LDA predicts that ordered Mg$_{0.5}$Hg$_{0.5}$Se [C2/c, #15] has an atomic volume of 22.3 A^3/atom.

PBEsol gives Cd$_2$PbSe$_2$Te [P3m1, #156] an atomic volume of 32.9 A^3/atom.

r²SCAN+D3(BJ)-ATM predicts that C$_{18}$Br$_6$ [Fdd2, #43] (P = 4.5 GPa) has an atomic volume of 15.9 A^3/atom. In experiments on C18Br6 (Fdd2) at ambient pressure, the volume is 19.28 Å³/atom (150 K, diffraction).

optB86b-vdW gives Ru$_2$CoAl$_4$ [R$\bar{3}$m, #166] an atomic volume of 14.2 A^3/atom.

rev-vdW-DF2 predicts that Ge$_8$SiC$_7$ [P3m1, #156] has an atomic volume of 13.8 A^3/atom.

SG4 predicts that Nb$_2$TaVGe$_2$ [Immm, #71] has an atomic volume of 15.9 A^3/atom.

PET-OMAD-S+D3(BJ) (machine-learned potential) gives scheelite-type LuVO$_4$ (under biaxial strain of +0.8% in the (001) plane) an atomic volume of 11.2 A^3/atom. As measured, unstrained LuVO4 (I41/amd) has a volume of 12.80 Å³/atom (298 K, diffraction).

r²SCAN+D3(BJ) predicts that HfNbSnS6 [P-31c] has an atomic volume of 22.0 A^3/atom.

PET-OMat-S (machine-learned potential) gives ordered MgSe$_{0.125}$Te$_{0.875}$ [Fmm2, #42] (under biaxial strain of -1.5% in the (100) plane) an atomic volume of 33.0 A^3/atom.

r2SCAN gives HfZrTi$_4$Mo$_2$C$_6$ [Pm, #6] an atomic volume of 12.2 A^3/atom.

HSE06+D3(BJ) gives CO2 [C2/c] (at 3 GPa) an atomic volume of 12.9 A^3/atom. In the lab, CO2 (Pa-3) at ambient pressure shows a volume of 14.82 Å³/atom (150 K, diffraction).

PBEsol predicts that Mn$_5$Au$_7$ [C2/m, #12] has an atomic volume of 15.8 A^3/atom.

PBEsol gives Al$_5$GaSb$_5$As [P1, #1] an atomic volume of 27.9 A^3/atom.

PET-MAD-S 1.6+D3(BJ) (machine-learned potential) gives Ar [R$\bar{3}$m, #166] (P = 2 GPa) an atomic volume of 28.8 A^3/atom.

PBEsol predicts that Bi$_2$SeO$_6$ [Ccce, #68] has an atomic volume of 13.8 A^3/atom.

PET-MAD-S 1.6 (machine-learned potential) gives TaMoCN [P3m1, #156] (P3m1-type order, 12% pairs of dissimilar atoms) an atomic volume of 10.7 A^3/atom.